{"formula": "Pb3ZrTi2O9", "sg": "Pm", "case": "+2% biaxial strain in the (010) plane", "xc": "PBEsol", "theoretical band gap [eV]": 2.06}
{"formula": "AuCu₂", "sg": "P3̄m1, No. 164", "xc": "PBEsol", "volume [Å³ per atom]": 13.6}
{"formula": "Co2NiSi6", "sg": "P-3m1", "case": "-2.4% biaxial strain in the (0001) plane", "xc": "GFN1-xTB (tight binding)", "volume [Å³ per atom]": 13.7}
{"formula": "AlCu2InO4", "sg": "P-3m1", "case": "-2.4% biaxial strain in the (0001) plane, other dimensions held", "xc": "MACE-MPA-0+D3(BJ) (machine-learned potential)", "energy relative to the unstrained cell [meV/atom]": 12.11, "mean in-plane stress, positive in tension [GPa]": -7.223}
{"formula": "SrCaZrTiO₆", "sg": "P4̄2c, No. 112", "case": "+2% uniaxial strain along [001], other dimensions held", "xc": "LDA", "theoretical band gap [eV]": 2.78}
{"formula": "Sr₂TiLaO₆", "sg": "Fm3̄m, No. 225", "xc": "r2SCAN", "volume [Å³ per atom]": 15.3}
{"formula": "β-trisilicon tetranitride", "xc": "PW91", "theoretical smallest direct gap [eV]": 4.296, "lab value": "Si3N4 (cubic spinel, Fd-3m): band gap = 4.8 eV (powder, soft X-ray absorption and emission spectroscopy)"}
{"formula": "In₂PCl", "sg": "P6̄m2, No. 187", "xc": "HSE06", "theoretical band gap [eV]": 1.06}
{"formula": "scheelite-type sodium technetate(VII)", "xc": "LDA", "formation energy [eV per atom]": -2.05}
{"formula": "LiPt₂Sn", "sg": "P6₃/mmc, No. 194", "case": "+1.5% biaxial strain in the (0001) plane, other dimensions held", "xc": "r2SCAN", "remark": "doubtful", "density of states within about 0.2 eV of the Fermi level [states/eV per atom]": 0.362}
{"formula": "SnTe₂ (tin ditelluride)", "case": "sheet", "xc": "r2SCAN+SOC", "theoretical band gap [eV]": 0.00}
{"formula": "AgVSi₂O₆", "sg": "C2/c, No. 15", "xc": "PBE+U", "largest spin moment on one atom [μB]": 1.900}
{"formula": "Ti3SeS2", "sg": "P-6m2", "case": "-1% uniaxial strain along [0001]", "xc": "PBE", "mean transverse strain [%]": 0.298}
{"formula": "GaTe (gallium monotelluride)", "case": "sheet, +2.4% biaxial strain in its plane", "xc": "PET-OMat-S+D3(BJ) (machine-learned potential)", "remark": "without LO-TO splitting", "highest zone-center phonon frequency [cm⁻¹]": 272}
{"formula": "rhombohedral bismuth iron oxide", "case": "at 2.5 GPa", "xc": "LAK", "largest spin moment on one atom [μB]": 4.023, "lab value": "BiFeO3 (R3c) at ambient pressure: ordered moment = 3.8 μB (for Fe, approximate)"}
{"formula": "Sc₂InAlO₆", "sg": "R3, No. 146", "xc": "MACE-MPA-0 (machine-learned potential)", "formation energy [eV per atom]": -3.01}